DFT results

[HSE12] Ti5Pt3Ni2Ge5 in C2, #5, P = 10 GPa: calculated bandgap energy = 1.2 eV
[r²SCANh] GeI3 in R-3: calculated bandgap energy = 2.9 eV
[OFR2] rock-salt GaP: calculated bandgap energy = 0.0 eV [lab value: GaP (phase not stated): band gap 2.24 eV (indirect, approximate)]
[PBEsol+DMFT] Co5Al in P4/mmm, #123: calculated bandgap energy = 0.0 eV
[r²SCAN+D4] MgZn6S7 in R3m, #160: calculated bandgap energy = 2.8 eV
[M06-SX] PtTiGeSi in P4mm: calculated bandgap energy = 0.0 eV
[r²SCAN] CaTlO3 in Pm-3m, #221: calculated bandgap energy = 0.0 eV
[PBEsol] CaFeIrGe2 in C2, #5 (remark: doubtful: it relaxed to a cell whose proportions differ from the given one's by over 8%): calculated bandgap energy = 0.0 eV
[GW (G0W0@HSE06)] β-InSe, P63/mmc symmetry prior to optimization: calculated bandgap energy = 1.6 eV [lab value: band gap 1.27 eV (300 K, optical absorption)]
[r²SCAN+D3(BJ)] AsSe in P21/c, #14, uniaxially strained by -1% along [010]: calculated bandgap energy = 1.3 eV [lab value: unstrained AsSe (amorphous): optical gap 1.55 eV (298 K, photon energy where absorption coefficient is about 8 cm-1, optical transmission)]
[r²SCAN+D3(BJ)] CBrN in Imm2: calculated bandgap energy = 5.3 eV
[DD-r²SCANH] Cs2UO4 in Cmmm, +3% uniaxial strain along [100] (remark: doubtful: the step to a band edge, which was taken from another method's bands, may not hold here): calculated bandgap energy = 5.9 eV